Calculated properties

MgZn5 [P-6m2]; r2SCAN; atomic volume 15.3 Å^3/atom
Ti2NbSi3 [P-6m2]; MACE-MPA-0 (machine-learned potential); atomic volume 15.3 Å^3/atom
AgCuZnSiTe2Se2 [P1]; HSE06; atomic volume 25.7 Å^3/atom
Y4HfZrZn6 [C2/m]; HSE06; atomic volume 21.3 Å^3/atom
In3B2AsSb4 [R3m]; r2SCAN; atomic volume 26.8 Å^3/atom
Pb2Sn2Se2TeS [Cm]; vdW-DF2; atomic volume 33.6 Å^3/atom
ScPd2Ga [P63/mmc]; LDA; atomic volume 16.2 Å^3/atom [expt.: ScPd2Ga (Fm-3m): volume 15.97 Å³/atom (diffraction)]
Ca2LaTaO6 [R-3], ε_biax = -0.8% in the (0001) plane; MACE-MPA-0 (machine-learned potential); atomic volume 14.7 Å^3/atom